First-principles data

CuAlI4 (I-4), In substituting for Al, 1 in 5 | HSE06 | calculated largest energy gap near the Fermi level 3.194 eV | calculated energy of the lowest unoccupied state relative to the highest occupied state 3.194 eV
Cd2SeTe (P3m1) | r2SCAN+D3(BJ)-ATM | calculated largest energy gap near the Fermi level 0.672 eV | calculated energy of the lowest unoccupied state relative to the highest occupied state 0.672 eV
chalcopyrite AgGaS2 (I-42d), Cr substituting for Ag, 1 in 8 | N12 | calculated largest energy gap near the Fermi level 0.906 eV | calculated energy of the lowest unoccupied state relative to the highest occupied state 0.000 eV [measured: undoped AgGaS2 (I-42d): band gap = 2.75 eV (298 K)]
Ba2La2ZnW2O12 (R-3), neutral W interstitial, 38-atom cell | HSE06 | calculated largest energy gap near the Fermi level 1.614 eV | calculated energy of the lowest unoccupied state relative to the highest occupied state 0.533 eV | net magnetic moment of the simulation cell (spin only) 2 μ_B | largest atomic spin magnetic moment 1.162 μ_B [measured: undoped Ba2La2ZnW2O12 (R-3): band gap = 3.75 eV (powder, diffuse reflectance)]
LaP2 (Cc) | DD-PBE0 | calculated largest energy gap near the Fermi level 0.837 eV | calculated energy of the lowest unoccupied state relative to the highest occupied state 0.837 eV
ZnTiF6 (P-31c) | GW (G0W0@HSE06) | calculated largest energy gap near the Fermi level 9.270 eV | calculated energy of the lowest unoccupied state relative to the highest occupied state 9.270 eV
thortveitite-type Sc2Ge2O7 (No. 12), vanadium atom occupying a germanium lattice site, V doping level: 12.5% | HISS | calculated largest energy gap near the Fermi level 4.301 eV | calculated energy of the lowest unoccupied state relative to the highest occupied state 4.301 eV | net magnetic moment of the simulation cell (spin only) 1 μ_B | largest atomic spin magnetic moment 0.800 μ_B
Zn2Si33C35 (No. 146), large pair separation | r2SCAN+rVV10 (remark: doubtful: the moment doesn't fit the electron count, so bands are partly filled on this k-mesh) | calculated largest energy gap near the Fermi level 1.812 eV | calculated energy of the lowest unoccupied state relative to the highest occupied state 0.000 eV